DFT results

* CoCuAl (space group I4mm): MACE-MPA-0 (machine-learned potential) B$_0$ 151 GPa
* La$_2$TaNbO$_8$ (space group C2, #5), +1.6% biaxial strain in (100), no Poisson relaxation: HSE06 hybrid DFT mean nearest-neighbour distance 1.974 Å, shortest O–neighbor distance in the first coordination shell 1.839 Å, longest O bond length in the first coordination shell 1.928 Å
* CaPdPO$_6$ (space group P312, #149): DFT (PBEsol) B$_0$ 126 GPa
* TaSn$_3$S$_2$Se$_6$ (space group P3m1, #156): DFT-LDA (remark: doubtful: it includes the strain energy of another functional's geometry) formation energy per atom -0.47 eV atom⁻¹
* RuCu$_5$Al$_4$ (space group P3m1, #156): r2SCAN meta-GGA magnetic moment 0.11 μB per atom
* Mg$_2$SiGeO$_6$ (space group P1, #1), -1.5% uniaxial strain parallel to [001]: r2SCAN meta-GGA cell length a 2.884 Å, lattice constant b 5.751 Å, unit-cell parameter c 6.735 Å, crystallographic density D$_x$ 3.803 g/cm³, mean nearest-neighbour distance 1.769 Å, shortest Mg–neighbor distance in the first coordination shell 1.823 Å
* Zr$_4$MoIr$_3$ (space group I4/mmm, #139): PET-OMat-S (machine-learned potential) atomic volume 18.0 Å³/atom
* CeNi$_3$B$_2$ (space group P6/mmm, #191): DFT-LDA density of states N(E) averaged over approximately E$_F$ ± 0.2 eV 1.454 states/eV per atom
* PdPbI$_6$ (space group R$\bar{3}$m, #166): r2SCAN meta-GGA cell length a 12.35 Å, unit-cell parameter c 7.756 Å, crystallographic density D$_x$ 5.225 g/cm³, mean nearest-neighbour distance 2.799 Å, shortest I–neighbor distance in the first coordination shell 2.736 Å, longest I bond length in the first coordination shell 2.736 Å
* TaBAsO (space group P4/nmm, #129): SCAN (remark: doubtful: it includes the strain energy of another functional's geometry) formation energy per atom -0.22 eV atom⁻¹
* SnSb$_3$ (space group I4/mmm, #139): r2SCAN meta-GGA formation energy per atom 0.04 eV atom⁻¹
* Ge2SeTe (space group Cm): mBJ (remark: doubtful) m$_e$* 0.23 mₑ
* Si7C6Ge (space group R3m), at 2 GPa: rev-vdW-DF2 (remark: doubtful: the average over energy may be far from the value at the Fermi level itself, and can even change the other way) density of states N(E) averaged over approximately E$_F$ ± 0.4 eV 0.128 states/eV per atom
* delafossite ScCuO2 (space group R-3m), +4.5% biaxial strain in the (11-20) plane: DFT-LDA theoretical direct gap E$_g$,dir 2.182 eV [expt.: unstrained ScCuO2 (3-layer polytype, R-3m): optical gap 3.88 eV (powder, UV-vis absorption spectra)]
* Pb$_3$Cu$_2$Zn$_2$P$_4$ (space group P$\bar{3}$m1, #164): OFR2 density of states N(E) averaged over approximately E$_F$ ± 0.4 eV 0.206 states/eV per atom
* Ga$_2$Al$_4$P$_5$As (space group P3m1, #156), under biaxial strain of -4.5% in the (0001) plane: DFT (PBEsol) atomic volume 19.4 Å³/atom
* NaClF (space group I4/mmm), -0.8% biaxial strain in the (110) plane: HSE06 hybrid DFT theoretical direct gap E$_g$,dir 3.867 eV, strain energy per atom 0.470 meV atom⁻¹, average in-plane stress (tensile positive) -0.342 GPa
* η2-AlCu: DFT (PBEsol) atomic volume 13.6 Å³/atom [expt.: volume 14.03 Å³/atom (diffraction)]
* Cu$_2$SnGeO$_6$ (space group Pmm2, #25), under biaxial strain of -0.5% in the (001) plane: rev-vdW-DF2 density of states N(E) averaged over approximately E$_F$ ± 0.2 eV 0.471 states/eV per atom, strain energy per atom 0.487 meV atom⁻¹, average in-plane stress (tensile positive) -0.911 GPa
* Zn3Sb2 (space group P-3m1): DFT (PBEsol) atomic volume 21.5 Å³/atom
* ordered Mg$_{0.25}$Zn$_{0.75}$Pt (space group I4/mmm, #139), under biaxial strain of -2.4% in the (100) plane: DFT (PBEsol) density of states N(E) averaged over approximately E$_F$ ± 0.2 eV 0.212 states/eV per atom, strain energy per atom 13.87 meV atom⁻¹, average in-plane stress (tensile positive) -6.679 GPa
* C$_{11}$H$_8$BrN$_3$O (space group P$\bar{1}$, #2), P = 4 GPa: rev-vdW-DF2 theoretical band gap E$_g$ 1.91 eV
* Cs2Mg2Zn6As3P3 (space group Fmm2), Fmm2 order with 47% unlike pairs: DFT (PBEsol) atomic volume 22.4 Å³/atom
* AgBC$_4$PN$_3$ (space group R3m, #160), -1.2% uniaxial strain parallel to [11$\bar{2}$0]: PBE0-1/3 theoretical band gap E$_g$ 6.45 eV